Calculated properties

[PBEsol] ScTiTaO6 (space group C2/m): high-frequency relative permittivity = 6.02, minimum optical phonon frequency at q = 0 = 48 cm^-1, highest zone-centre vibrational frequency including the LO shift = 825 cm^-1, mean infrared-active phonon frequency = 197 cm^-1
[DD-r2SCANH with spin-orbit coupling] AgMgF3 (space group R-3): calculated band-gap energy = 6.75 eV
[PBEsol] RaAuH2 (space group I4/mcm): ω_log = 14.5 meV, clean-limit London penetration depth = 60 nm, clean-limit coherence length = 138 nm, relative width of the superconducting gap distribution on the Fermi surface = 50 %, electron–phonon coupling constant times mean square phonon energy = 3453 meV²
[r2SCAN] In4NbMoS4 (space group P-6m2): α_sol (flat surface) = 35 %, quasi-static Q_LSPR (−ε_1/ε_2) at 633 nm = 0.52, reflectivity R(λ = 633 nm) = 60 %, daylight transmittance at a film thickness of 10 nm = 41 %
[r2SCAN] AlBr2O4(ClO2) (space group P1): static ε_r = 4.8
[r2SCAN+rVV10] LiSn (space group Pm-3m): net magnetic moment μ = 0.00 μB per atom
[r2SCAN] RbZnP (space group P4/nmm): high-frequency dielectric constant ε_∞ (r2SCAN) = 7.25
[r2SCAN] SrZn4O5 (space group Amm2): effective mass of electrons = 0.28 m_e
[r2SCAN] Be2BC (space group P-3m1): E_f = 0.05 eV/atom
[r2SCAN+rVV10] Cs2AlBS4 (space group P2/c): calculated band-gap energy = 3.67 eV
[PBEsol] Na3Ba5Pt (space group I4mm): ω_log = 5.5 meV, electron–phonon coupling constant times mean square phonon energy = 9 meV²
[r2SCAN] K2PdH2 (space group Fdd2): volume = 23.1 Å^3/atom
[r2SCAN with independent particles and r2SCAN's gap, where absorption reaches 1 per μm] SrRe2O8 (space group P4/nnc), gap: own, wavelength: 589, thickness: 500: photon energy at which the absorption coefficient reaches 1 μm⁻¹ = 4.81 eV
[r2SCAN] NaPdH3 (space group Pm-3m): resistivity ρ at 300 K = 2.3 μΩ·cm
[r2SCAN+rVV10] Na2Li2BaP2 (space group R-3m): density = 2.78 g/cm^3, cohesive energy of the solid = 2.93 eV/atom
[r2SCAN] FeRh4Ir (space group P4/mmm): E_f = -0.05 eV/atom
[r2SCAN] TlHgTaF6 (space group F-43m): high-frequency relative permittivity = 2.40, minimum optical phonon frequency at q = 0 = 31 cm^-1, highest zone-centre vibrational frequency including the LO shift = 685 cm^-1
[r2SCAN+rVV10] Na2CaHg (space group P4mm): α_sol (flat surface) = 18 %, quasi-static Q_LSPR (−ε_1/ε_2) at 555 nm = 2.77, reflectivity R(λ = 555 nm) = 80 %, daylight transmittance at a film thickness of 10 nm = 64 %, reflectance difference between polarizations at 555 nm = 6 points, principal plasma energy ratio ħω_p,mid/ħω_p,max = 0.91
[HSE06] Sr8TiSn3O16 (space group Immm): calculated band-gap energy = 4.96 eV
[HSE06] CdInGaTe4 (space group I-4): calculated direct band gap = 1.86 eV
[r2SCAN] TaRuH3 (space group Pm-3m): density = 11.67 g/cm^3, Fermi-level density of states = 0.59 per eV per atom
[an independent-particle absorption spectrum (r2SCAN, shifted to HSE06's gap)] SiBr2 (space group Pnma) (remark: by direct transitions alone, 0.10 eV above the indirect gap): photon energy at which the absorption coefficient reaches 1 μm⁻¹ = 2.62 eV
[r2SCAN+rVV10] NaB3O5 (space group Pnma): volume = 13.2 Å^3/atom; vs lab value: NaB3O5 (P21/c): volume = 11.12 Å³/atom (diffraction)
[r2SCAN+rVV10] B2 TlBr: static ε_r = 37.0; vs lab value: static permittivity = 29.8 (table mostly at 300 K)
[r2SCAN] ScMn2B4 (space group Immm): net magnetic moment μ = 0.00 μB per atom
[r2SCAN] TlIr2O4 (space group P2/m): quasi-static Q_LSPR (−ε_1/ε_2) at 633 nm = 0.00, reflectivity R(λ = 633 nm) = 16 %, daylight transmittance at a film thickness of 10 nm = 76 %
[r2SCAN+rVV10] LuNiAs (space group F-43m): density = 9.81 g/cm^3, energy relative to competing phases = 111 meV atom⁻¹, cohesive energy of the solid = 5.22 eV/atom
[r2SCAN's bands with HSE06's correction to the gap (with spin-orbit coupling)] Tl3NbSe4 (space group I-43m), temperature: 600, doping: 21: calculated band gap with SOC (negative for band overlap) = 2.36 eV
[phonons alone in r2SCAN, at 300 K] L10 PtZn: electron λ_mfp(300 K) = 36.8 nm
[r2SCAN+rVV10] Rb2Zn3Te4 (space group C222): net magnetic moment μ = 0.00 μB per atom
[a learned potential, Reuss's bound at 300 K, on a structure that the potential relaxed and DFT didn't] AlB2-type ZrB2 (space group P6/mmm): MLIP-predicted bulk modulus (Reuss average) at room temperature = 243.3 GPa; vs lab value: bulk modulus = 215 GPa (AlB2 type)
[r2SCAN] HgGaSe (space group P3m1): E_f = -0.43 eV/atom